Calculated properties

## HfO2 (Pca21)
r2SCAN results
calculated band gap: 4.86 eV
measured: HfO2 (phase not stated): band gap 5.6 eV (approximate, gate dielectric)

## ScLuO3 (R3m)
SCAN results
calculated band gap: 3.53 eV

## BaSc2Si2 (P4mm)
PBE results
density: 2.795 g/cm³
mean distance to the nearest neighbour: 2.786 Å
lattice constant a: 4.814 Å
lattice constant c: 7.268 Å
mean distance from the Ba site to its first shell of neighbours: 3.225 Å

## Sn2PtS4Se2, sheet, -1.6% biaxial strain in its plane
PET-MAD-S 1.6 (machine-learned potential) results
remark: without LO-TO splitting
highest zone-center phonon: 324 cm-1

## Co4MoTi (F-43m), +1.5% strain applied along the [111] axis
EAM (force field) results
volume: 13.2 Å³/atom

## SnGe3Se3Te (Pm), -4.5% biaxial strain in the (001) plane, other dimensions held
rev-vdW-DF2 results
remark: doubtful
energy relative to the unstrained cell: 27.14 meV/atom

## tetragonal YOCl (P4/nmm), ε_biax = +1.5% in the (110) plane
PBE results
remark: without LO-TO splitting
highest zone-center phonon: 510 cm-1

## Sr2TiRuO6 (P4/mmm)
r2SCAN results
density of states within about 0.2 eV of the Fermi level: 0.134 states/eV per atom
spin polarisation near the Fermi level: -87.44 %
largest spin moment on one atom: 1.425 μB

## Ta3NbC4 (R-3m), +1.5% biaxial strain in the (0001) plane
PBE results
calculated band gap: 0.00 eV

## AlGa2P2Sb (Cm)
HSE06@PBE results
calculated band gap: 1.34 eV

## Sn4Ni3 (C2/m), pressure: 6 GPa
PBE results
volume: 17.4 Å³/atom
measured: Sn4Ni3 (C2/m) at ambient pressure: volume 17.86 Å³/atom (diffraction)

## ZnGePSb (Pmm2)
PET-MAD-S 1.6 (machine-learned potential) results
shear modulus (Hill average): 30.74 GPa
Young's modulus (Hill average): 78.96 GPa
Poisson's ratio (Hill average): 0.284
longitudinal speed of sound in a polycrystal: 4.505 km/s
transverse speed of sound in a polycrystal: 2.472 km/s
elastic Debye temperature: 284.5 K

## SiSn (Pmma), ε_biax = -3.6% in the (100) plane
PBEsol results
volume: 25.4 Å³/atom

## Ti2YKO6 (P4/mmm), pressure: 6 GPa
AM05 results
electron effective mass: 0.54 m_e

## ZnMg3O4 (Pm-3m)
HSE06 results
calculated smallest direct gap: 4.913 eV

## GeSb2SeTe3, ultrathin sheet, +2% uniaxial strain along the shortest lattice vector, other dimensions fixed
PBE0@PBE results
remark: doubtful
ionization potential: 6.44 eV